Simulation summary

* CuTaTi (space group P4/nmm), external pressure of 3 GPa: r2SCAN min. optical phonon freq. at Γ (imag. as negative) 103.7 cm⁻¹
* AlIn2PTe3 (space group Cm): vdW-DF3-opt1 calculated band gap 0.00 eV
* AsPd5Zn (space group P4/mmm): PBEsol+DMFT max. long-lived d moment (PM state) 0.015 μB, largest instantaneous d-shell moment m_inst 0.666 μB, quasiparticle mass renormalization 1.022
* CdO2Sr (space group P4/mmm), fixed SrCaO2 cell: HSE06 calculated band gap 1.20 eV
* Ag2AlZn2 (space group I4/mmm): PBEsol (remark: without LO-TO splitting) maximum zone-center phonon frequency (no LO-TO splitting) 235 cm⁻¹
* LuNi2B2C (space group I4/mmm), +1% uniaxial strain along [001]: PBEsol volume 10.3 Å³/atom
* Ga3Al2N4Sb (space group R3m): SevenNet-l3i5 (machine-learned potential) Voigt–Reuss–Hill shear modulus 39.70 GPa, isotropic Young's modulus in the Voigt–Reuss–Hill (VRH) scheme 105.9 GPa, elastic stiffness coefficient c11 226.1 GPa, elastic stiffness coefficient c12 91.69 GPa, elastic stiffness coefficient c13 45.16 GPa, elastic stiffness coefficient c33 163.6 GPa
* O3PtSr (space group Imma): r2SCAN calculated band gap 0.41 eV
* MnO6SnSr2 (space group I4/m): AK13 magnetic moment per atom 0.30 μ_B/atom
* GaAl2N3 (space group P3m1), at 3 GPa: r2SCAN calculated minimum vertical band gap 3.642 eV [experiment: GaAl2N3 (alloy, P63mc): band gap = 4.87 eV (film, optical transmittance and reflectance)]
* Co3PtRu2Ta2 (space group C2/m): PBEsol bulk elastic modulus 287 GPa
* SeSr2Te (space group R3m): SG4 calculated minimum vertical band gap 2.210 eV
* V7Pt (space group Im-3m): WC electronic density of states near the Fermi level (within about 0.2 eV) 0.973 states/eV per atom
* InS3Si (space group C2/m): r²SCAN+D3(BJ) effective mass of electrons 0.56 m_e
* IrNbTaTi (space group F-43m), -1.5% (001) biaxial strain: MS1 electronic density of states near the Fermi level (within about 0.2 eV) 0.715 states/eV per atom, mean magnitude of the group velocity on the Fermi surface 3.736 10⁵ m/s, strain energy per atom 8.887 meV/atom, mean biaxial stress (tension positive) -5.836 GPa
* IrLiSiZr (space group F-43m): PET-MAD-S 1.6 (machine-learned potential) (remark: without LO-TO splitting) maximum zone-center phonon frequency (no LO-TO splitting) 380 cm⁻¹
* GaSb (space group R-3m), +2% axial strain in the [0001] direction: HSE12s calculated minimum vertical band gap 0.539 eV [experiment: unstrained GaSb (sphalerite, F-43m): band gap = 0.72 eV (at Γ)]
* AgPd2Sn (space group P4/mmm), fixed Au2AgSn cell: OFR2 electronic density of states near the Fermi level (within about 0.2 eV) 0.404 states/eV per atom
* Be3Hg2ZnS6 (space group P3m1): HSE06 formation energy per atom -0.71 eV per atom
* RaSe3Sr2 (space group P-3m1): PBEsol elastic stiffness coefficient c13 30.40 GPa, elastic stiffness coefficient c33 68.43 GPa, elastic stiffness coefficient c44 34.34 GPa, Hill-averaged Poisson ratio 0.250, aggregate compressional wave velocity V_P 3.732 km s⁻¹, polycrystalline transverse sound velocity 2.155 km s⁻¹
* AgNi4Sb (space group C2/m): LDA volume 12.6 Å³/atom
* ZnAlAsS (space group R3m): r2SCAN ε(0) 9.8
* Pt3Rh (space group Pmmm): SevenNet-l3i5 (machine-learned potential) relative total energy (Pm-3m phase taken as zero) -0.13 meV/atom
* glaserite-type Cs3Mo2NaO8: LC-ωPBE calculated band gap 11.99 eV
* rock-salt ClRb: RPA@r²SCAN formation energy per atom -2.24 eV per atom [experiment: formation enthalpy = -105 kcal/mol (293 K)]
* Ag2AlGaO4 (space group P-6m2), periodic 2/2 multilayer: PBEsol effective mass of electrons 0.45 m_e
* As2LaPt2Sr (space group P-3m1): PBEsol elastic stiffness coefficient c33 113.6 GPa, elastic stiffness coefficient c44 34.54 GPa, Drude ħω_p (rms average over x, y and z) 3.539 eV, ħω_p,ab 4.310 eV, ω_p ∥ c 0.649 eV, (ρλ)_avg over directions 27.88 10⁻¹⁶ Ω m²
* Li4PbSb2 (space group R-3m): PET-MAD-S 1.6 (machine-learned potential) Voigt–Reuss–Hill shear modulus 20.86 GPa, isotropic Young's modulus in the Voigt–Reuss–Hill (VRH) scheme 51.60 GPa, elastic stiffness coefficient c11 65.49 GPa, elastic stiffness coefficient c12 12.38 GPa, elastic stiffness coefficient c13 21.59 GPa, elastic stiffness coefficient c33 52.32 GPa
* F5InSn (space group Immm), -1.5% (001) biaxial strain: WC calculated minimum vertical band gap 2.926 eV
* AsRhSe (space group P213): r²SCAN+D3(BJ) (remark: without LO-TO splitting) maximum zone-center phonon frequency (no LO-TO splitting) 281 cm⁻¹
* Ga2Sc (space group P6/mmm): rSCAN electronic density of states near the Fermi level (within about 0.2 eV) 0.372 states/eV per atom, mean magnitude of the group velocity on the Fermi surface 6.087 10⁵ m/s
* CNTaTi (space group P31m): PET-OMat-S (machine-learned potential) bulk elastic modulus 226 GPa